DFT results

We ran BLYP on zincblende magnesium telluride (under 4.5 GPa) and found that its calculated smallest direct gap is 2.791 eV. Experimentally, MgTe (F-43m) at ambient pressure has a band gap of 3.6 eV.
We ran rev-vdW-DF2 on CdClI (P2₁/m) (uniaxial strain ∥ [001]: +1.2%) and found that its hole mass (harmonic mean over directions) is 0.694 m_e, its energy relative to the unstrained cell is 0.476 meV/atom and its uniaxial stress, positive in tension is 0.414 GPa.
We ran PET-OMAD-S (machine-learned potential) on Ni4Ru3Al (Pmmm) (+1.5% biaxial strain in the (001) plane, other dimensions held) and found that its energy relative to the unstrained cell is 8.417 meV/atom and its mean in-plane stress, positive in tension is 7.345 GPa.
When La₂YIn₃S₆ (C2/m) (+2.25% equibiaxial strain in (010), other strain components zero) is calculated with DFT (r2SCAN), the calculated smallest direct gap is 1.949 eV.